VWN (P4/nmm) was studied in GGA-PBEsol, where its D$_{calc}$ equals 12.66 g/cc, its mean nearest-neighbour (NN) spacing equals 2.090 Å, its lattice constant a equals 2.970 Å, its lattice constant c equals 7.398 Å and its mean first-shell distance at the V site equals 2.067 Å. Within GGA-PBEsol, Pb$_{2}$MgS$_{3}$ (No. 164) is found to have a D$_{calc}$ of 6.459 g/cc, a mean nearest-neighbour (NN) spacing of 2.795 Å, a lattice constant a of 3.991 Å, a lattice constant c of 9.971 Å and a mean Mg-site bond distance (CN = 6) of 2.676 Å. SnTe (R3m) was studied in GGA-PBEsol, where its D$_{calc}$ equals 6.576 g/cc, its mean nearest-neighbour (NN) spacing equals 3.135 Å, its lattice constant a equals 4.448 Å, its lattice constant c equals 10.89 Å and its mean Sn-site bond distance (CN = 6) equals 3.145 Å. Experimentally, SnTe (Fm-3m) has a density of 6.44 g/cm³. Within GGA-PBEsol, LiIrAl$_{2}$ (No. 225) is found to have a D$_{calc}$ of 7.805 g/cc, a mean nearest-neighbour (NN) spacing of 2.596 Å, a lattice constant a of 5.995 Å and a mean Al-site bond distance (CN = 8) of 2.596 Å. In experiments on it, a = 6.006 Å (diffraction).